DFT results

## O3 Sr1 Ti1 (P4mm, tetragonal), +1.6% biaxial strain in (001), no Poisson relaxation
DFT (PBEsol) results
computed band gap: 1.82 eV
experimental value: unstrained O3 Sr1 Ti1 (Pm-3m): band gap 3.2 eV (bulk)

## Ga1 In1 S3 (R32, rhombohedral)
DFT (PBEsol) results
remark: doubtful: the gap is so narrow that the bands may be crossed or inverted
computed band gap: 0.09 eV
experimental value: Ga1 In1 S3 (P61): band gap 2.73 eV (imaging spectroscopic ellipsometry)

## Ag2 O2 Pb1 (C2/c, monoclinic)
DFT (r2SCAN) results
computed smallest direct gap: 1.873 eV

## Co2 Fe1 Si1 (Fm-3m, cubic), biaxially strained by -1% in the (001) plane
DFT (PBEsol) results
volume: 10.7 Å³/atom

## Cu3 P1 Sb1 (Pmm2, orthorhombic)
DFT (PBEsol) results
energy of formation: 0.07 eV/atom

## Ge2 Ni1 Pd1 (Pmc21, orthorhombic), -1.5% uniaxial strain parallel to [010]
PW91 results
density of states within about 0.2 eV of the Fermi level: 0.250 states/eV per atom

## Ga1 Se1 Te1 Tl1 (P-6m2, hexagonal)
PBE+D3(BJ) results
density: 6.575 g/cm³
mean distance to the nearest neighbour: 2.650 Å
lattice constant a: 4.113 Å
lattice constant c: 16.58 Å
mean distance from the Tl site to its 4 nearest neighbours: 2.762 Å

## SbO2 (P42/mnm)
SCAN results
density of states within about 0.2 eV of the Fermi level: 0.301 states/eV per atom

## TiBiSc2O6 (R32)
AM05 results
largest spin moment on one atom: 0.005 μB

## In1 S1 (P63/mmc, hexagonal), initial structure: wurtzite
r²SCAN+rVV10 results
energy of formation: -0.48 eV/atom
experimental value: In1 S1 (Pnnm): formation enthalpy -138.1 kJ/mol (298.15 K)

## cubic Si3N4, biaxially strained by -0.5% in the (001) plane
DFT (PBE) results
lowest optical phonon at the zone centre (negative if imaginary): 304.1 cm⁻¹
mean electronic relative permittivity: 5.273
long-wavelength refractive index (mean over directions): 2.296
birefringence (extraordinary less ordinary index): 0.008
experimental value: unstrained Si3N4 (P63/m): electronic permittivity 4; unstrained Si3N4 (amorphous): refractive index 2.05 (infrared)

## Al2 Co1 Ti1 (Fm-3m, cubic), under 4.5 GPa
DFT (r2SCAN) results
remark: doubtful
largest spin moment on one atom: 0.759 μB

## O2 Sn1 (P6222, hexagonal)
DFT (PBE) results
remark: doubtful
hole mass (harmonic mean over directions): 6.512 m_e

## InGa3Se2S2 (P3m1), +1.2% biaxial strain in the (0001) plane
PBE+D3(BJ) results
volume: 24.7 Å³/atom

## Hf1 Si1 (Cmcm, orthorhombic)
PET-OMat-S (machine-learned potential) results
energy of formation: -0.46 eV/atom
experimental value: Hf1 Si1 (Pnma): formation enthalpy -142 kJ/mol (298 K)

## Al1 As2 Ga1 (P3m1, trigonal), P3m1 ordering, 50% unlike pairs
DFT (PBE) results
energy relative to the P3m1 order with 17% unlike pairs: 1.162 meV/atom

## Ge1 O4 Sn1 (F-43m, cubic)
DFT (PBEsol) results
lowest optical phonon at the zone centre (negative if imaginary): -136.4 cm⁻¹

## Ag1 Pt3 (Pm-3m, cubic), keeping the Pt3Sn lattice
DFT (r2SCAN) results
density of states within about 0.2 eV of the Fermi level: 0.933 states/eV per atom
mean Fermi velocity: 4.150 10⁵ m/s

## Ir1 Pd1 Si2 (Pmn21, orthorhombic), biaxially strained by -3% in the (001) plane
DFT (r2SCAN) results
density of states within about 0.2 eV of the Fermi level: 0.165 states/eV per atom
energy relative to the unstrained cell: 31.07 meV/atom
mean in-plane stress, positive in tension: -11.85 GPa

## Pb2HfSnO6 (P4/mmm)
LAK results
computed band gap: 3.14 eV

## CdI2-type FeCl2, starting from the octahedral 1T polytype
r²SCAN+rVV10 results
density of states within about 0.2 eV of the Fermi level: 0.696 states/eV per atom
mean Fermi velocity: 1.687 10⁵ m/s
spin polarisation near the Fermi level: -100 %
largest spin moment on one atom: 3.608 μB
experimental value: FeCl2 (hexagonal, R-3m): ordered moment 4.4 μB (for Fe, neutron diffraction)

## Al3 N4 Y1 (P-43m, cubic), under 4 GPa
DFT (PBEsol) results
computed band gap: 2.49 eV

## Ga1 In1 O3 (R3c, rhombohedral), +3% biaxial strain in (11-20), no Poisson relaxation
DFT (PBE) results
computed smallest direct gap: 1.075 eV
experimental value: unstrained Ga1 In1 O3 (β-Ga2O3 type, C2/m): band gap 3.3 eV (approximate)

## Ba3Y2S6 (I4/mmm)
PET-MAD-S 1.6+D3(BJ) (machine-learned potential) results
remark: doubtful: the cell is unstable against strain in DFT
bulk modulus: 48 GPa